Computed values

| formula | symmetry | case | experimental value | method | remark | result |
|---|---|---|---|---|---|---|
| GdCoPb₅ | P4/mmm | +1% biaxial strain in the (001) plane | - | DFT (PBEsol) | - | density of states N(E) averaged over approximately E_F ± 0.2 eV 0.672 states/eV per atom; near-E_F spin polarization -27.34 %; largest local spin magnetic moment μ_spin 6.927 μB; strain-induced change in total energy 1.280 meV per atom; mean biaxial stress (tension positive) 0.876 GPa |
| CoNi₃SiGe | P3m1 | at 9 GPa | - | WC | - | density of states N(E) averaged over approximately E_F ± 0.2 eV 0.548 states/eV per atom |
| U₂Nb | I4/mmm | - | - | DFT (PBEsol) | - | density of states N(E) averaged over approximately E_F ± 0.2 eV 2.265 states/eV per atom; mean magnitude of the group velocity on the Fermi surface 2.119 10⁵ m/s |
| NbPt | P2/m | on the lattice of NbRh | - | DFT-LDA | - | density of states N(E) averaged over approximately E_F ± 0.2 eV 0.634 states/eV per atom |
| ordered Ta₀.₅Nb₀.₅Rh₃ | P4/mmm | -4.5% biaxial strain in the (001) plane | - | DFT (PBEsol) | - | density of states N(E) averaged over approximately E_F ± 0.2 eV 0.590 states/eV per atom; strain-induced change in total energy 101.1 meV per atom; mean biaxial stress (tension positive) -26.74 GPa |
| MgCu₂GeTe₄ | Amm2 | - | - | optPBE-vdW | - | density of states N(E) averaged over approximately E_F ± 0.2 eV 0.369 states/eV per atom |
| Hf3SSe2Te3 | P3m1 | -1.6% biaxial strain in the (0001) plane | - | OFR2 | - | density of states N(E) averaged over approximately E_F ± 0.2 eV 0.208 states/eV per atom |
| Ru₂NiCu₅ | C2/m | at 10 GPa | - | DFT (PBEsol) | - | density of states N(E) averaged over approximately E_F ± 0.2 eV 0.805 states/eV per atom |
| RhCo3Ag2 | Amm2 | - | - | DFT (PBEsol) | - | density of states N(E) averaged over approximately E_F ± 0.2 eV 1.090 states/eV per atom; near-E_F spin polarization -70.30 %; largest local spin magnetic moment μ_spin 1.821 μB |
| FeSn2 | I4/mcm | -2.4% biaxial strain in the (001) plane, other dimensions held | unstrained FeSn2 (I4/mcm): ordered moment = 1.7 μB (for Fe, 5 K, magnetic structure in MAGNDATA) | WC | - | density of states N(E) averaged over approximately E_F ± 0.2 eV 0.507 states/eV per atom; near-E_F spin polarization -33.25 %; largest local spin magnetic moment μ_spin 1.465 μB; strain-induced change in total energy 16.65 meV per atom; mean biaxial stress (tension positive) -6.564 GPa |
| ordered Hf₀.₅Ti₀.₅Br₃ | Fm-3m | - | - | DFT (PBEsol) | not the ground state | density of states N(E) averaged over approximately E_F ± 0.2 eV 0.596 states/eV per atom; near-E_F spin polarization 82.17 %; shear modulus (VRH average) 21.03 GPa; VRH Young's modulus 53.15 GPa; C11 92.33 GPa; C12 9.98 GPa |
| Ti₄GaSn | P-6m2 | +0.5% biaxial strain in the (0001) plane | - | AM05 | - | density of states N(E) averaged over approximately E_F ± 0.2 eV 1.067 states/eV per atom |